Simulation summary

Sn2WMoTe8 (space group P3m1) | HSE06 | computed band gap 0.00 eV
MgMoO4 (magnesium molybdate) (space group C2/c) | r2SCAN+D3(BJ)-ATM | computed band gap 3.24 eV; vs expt.: MgMoO4 (C2/m): optical gap 4.97 eV (the energy at which the edge's Urbach tails converge, from 100 to 500 K, by optical absorption, on a single crystal)
Cu2ZnSiS4 (space group Pc), +2% uniaxial strain along [100], other dimensions held | HSE06 | computed band gap 2.91 eV; vs expt.: unstrained Cu2ZnSiS4 (α, orthorhombic): band gap 3.25 eV
LaTi2Rh2 (space group Fmmm) | r2SCAN | computed band gap 0.00 eV
SrAl2P2 (space group R-3m), using the SrIn2P2 cell parameters | HSE06 | computed band gap 0.93 eV
Zn7S2Se3Te2 (space group R3m) | PBEsol | computed band gap 0.31 eV
HfRhPtAu (space group Pmmm) | PBEsol | computed band gap 0.00 eV
ordered In0.2Ga0.6Al0.2Sb (space group R3m), (0001)-plane biaxial strain: +2% | HSE06 | computed band gap 0.27 eV
In3AsS3 (space group Cm) | RS-DDH | computed band gap 1.26 eV
Sr2CaO3 (space group P-3m1), (0001)-plane biaxial strain: -0.5% | GW (G0W0 from HSE06) | computed band gap 5.71 eV
Sc2ZnSnO6 (space group R3), -1% [0001] uniaxial strain | HSE06 | computed band gap 4.87 eV
Th2As2Se (space group P-3m1) | HSE06 | computed band gap 0.56 eV